* Sr4SiGeF16 in C2/m: PBEsol+D3 (remark: doubtful: it includes the strain energy of another functional's geometry) E_form -3.59 eV per atom
* Hf3CoGe2 in Pnma, orthorhombic: OFR2 (remark: doubtful: it includes the strain energy of another functional's geometry) E_form -0.65 eV per atom
* Co2NiCu(11-20) surface in P3m1, trigonal, d_slab = 7.4 Å: DFT-PBEsol average DOS within approximately ±0.2 eV of the Fermi level 0.966 states/eV per atom, max. atomic spin moment ms 1.915 μB
* FrAsSe3 in P2_1, monoclinic, neutral Fr vacancy defect, calculated in a cell of 30 atoms: DD-RSH-CAM (remark: doubtful) net magnetic moment of the simulation cell (spin only) 0.000 μB, max. atomic spin moment ms 0.001 μB
* B2 VRu in Pm-3m, cubic: HSE12s average DOS within approximately ±0.2 eV of the Fermi level 1.261 states/eV per atom, ⟨vF⟩ 3.902 10⁵ m/s
* La5Sn3Br in P6_3/mcm, hexagonal, neutral Br vacancy defect, calculated in a cell of 36 atoms: DFT-r2SCAN average DOS within approximately ±0.4 eV of the Fermi level 0.818 states/eV per atom
* 3R-TaSe2, substitutional Bi on the Ta site, 11.1% Bi-doped: HSE06+D3(BJ) average DOS within approximately ±0.4 eV of the Fermi level 0.356 states/eV per atom
* ordered FeNi5As0.5P0.5 in I4/mmm, tetragonal: DFT-PBEsol average DOS within approximately ±0.4 eV of the Fermi level 0.669 states/eV per atom, spin polarisation near the Fermi level -36.47 %, max. atomic spin moment ms 3.027 μB, MAE (positive for easy axis) -0.013 meV/atom, Ku -0.187 MJ/m³, orbital magnetic moment μL of the most magnetic species 0.056 μB
* Y5Ag(110) surface in P4/mmm, tetragonal, d_slab = 10.0 Å: DFT-HSE06 average DOS within approximately ±0.2 eV of the Fermi level 1.385 states/eV per atom
* Ti2Ga3(110) surface in P4/m, tetragonal, d_slab = 13.2 Å: DFT-HSE06 work function Φ 3.69 eV
* FrRb2Ag3As2 in R-3m, rhombohedral, substitutional Si on the As site, sublattice concentration 1/8: RS-DDH net magnetic moment of the simulation cell (spin only) 1 μB, max. atomic spin moment ms 0.161 μB
* In4P3Sb in P1, Te substituting for Sb, 1 in 4: DFT-r2SCAN a-axis lattice constant 4.297 angstrom, b lattice parameter 7.431 angstrom, c-axis length 7.500 angstrom, average bond length at the dopant site (4 nearest neighbors) 2.888 angstrom, per-atom volume change ΔV/V0 1.154 %
* Ir2Sn3(010) surface in C2/c, monoclinic, d_slab = 12.0 Å: DFT-r2SCAN average DOS within approximately ±0.2 eV of the Fermi level 0.345 states/eV per atom
* AuCoO2 in R-3m, (11-20) surface, 4.3 Å film: LDA+U+SOC magnetization M 0.73 μ_B/atom
* RbAlC2O6 in R-3, rhombohedral, substitutional Cd on the Al site, sublattice concentration 1/4: r2SCAN+rVV10 net magnetic moment of the simulation cell (spin only) 1 μB, max. atomic spin moment ms 0.062 μB
* Ni4Cu3Al in Pmm2, orthorhombic, neutral Ni on the Cu site (site 2 of 3), 32-atom cell, chemical potentials of the pure elements: DFT-PBEsol ΔEf -0.30 eV
* TiNb4Ge3 in I4/mcm, (101) surface, 11.2 Å film: HSE12s average DOS within approximately ±0.2 eV of the Fermi level 0.443 states/eV per atom
* YTi2Co3(110) surface in P4/mmm, tetragonal, d_slab = 8.4 Å: BEEF-vdW (remark: doubtful: it includes the strain energy of another functional's geometry) surface formation energy 1.51 J m-2
* Zr3Mn2Zn(110) surface in P4/mmm, tetragonal, d_slab = 6.8 Å: DFT-r2SCAN (remark: doubtful: it includes the strain energy of another functional's geometry) surface formation energy 1.51 J m-2
* Ru2Ni(001) surface in Cmcm, orthorhombic, d_slab = 10.5 Å: DFT-r2SCAN average DOS within approximately ±0.2 eV of the Fermi level 1.167 states/eV per atom
* cubic InP(110) surface in F-43m, cubic, d_slab = 14.5 Å: PET-OMat-S+D3(BJ) (machine-learned potential) surface formation energy 0.81 J m-2 [observed: surface energy 0.86 J/m² (single crystal, (110) face, indentation bend fracture)]
* Fe3Se4 in R-3, rhombohedral, substitutional P on the Se site (4-fold site), sublattice concentration 1/16: PBEsol+DMFT largest persistent d-electron local moment in the paramagnet 0.935 μB, largest instantaneous d-electron local moment 1.959 μB
* Fe3Al2(010) surface in Fdd2, orthorhombic, d_slab = 12.3 Å: DFT-HSE06 (remark: doubtful: the cells may differ in a second way, such as a distortion that only some of them made, so their differences needn't come from the stated change) average DOS within approximately ±0.2 eV of the Fermi level 0.277 states/eV per atom, spin polarisation near the Fermi level -20.51 %, max. atomic spin moment ms 2.916 μB
* AlB2-type VB2, substitutional W on the vanadium site, 12.5% W-doped: DFT-r2SCAN average DOS within approximately ±0.4 eV of the Fermi level 0.370 states/eV per atom
* Fe4Pt4Ni in I4/mmm, tetragonal: DFT-PBEsol aggregate shear-wave velocity VS 2.036 km/s, Debye characteristic temperature from elastic data 289.8 K
* Fe2CoPt9 in P4/mmm, tetragonal, neutral Co vacancy defect, calculated in a cell of 48 atoms: DFT-r2SCAN (remark: not the ground state) average DOS within approximately ±0.4 eV of the Fermi level 0.762 states/eV per atom, spin polarisation near the Fermi level -16.43 %, max. atomic spin moment ms 3.578 μB
* Ta2MnCo in P4/mmm, tetragonal, neutral Ta vacancy defect, 32-atom cell, chemical potentials of the pure elements: PET-OMat-S (machine-learned potential) ΔEf 2.68 eV
* NpI3 in Cmcm, orthorhombic, 2D slab, 1 layer thick: rVV10+SOC magnetization M 0.94 μ_B/atom
* V2MoAu, (100)-oriented slab, thickness t ≈ 9 Å (ordered-cell indices), Pt substitution at the outermost Au sites: DFT-r2SCAN (remark: doubtful) average DOS within approximately ±0.2 eV of the Fermi level 0.830 states/eV per atom, spin polarisation near the Fermi level 8.25 %, max. atomic spin moment ms 2.299 μB
* AgCuIn2Se4(100) surface in I-42m, tetragonal, d_slab = 11.8 Å: HSEsol calculated E_gap 0.93 eV [observed: AgCuIn2Se4 (alloy, I-42d): band gap 1.14 eV (film, optical absorption)]
* RbRuF6(11-20) surface in R-3m, rhombohedral, d_slab = 7.8 Å: DFT-PBEsol EA 6.50 eV
* LiIrSn4 in Fmmm, orthorhombic, substitutional Cu on the Li site, sublattice concentration 1/4: DFT (LDA) average DOS within approximately ±0.4 eV of the Fermi level 0.256 states/eV per atom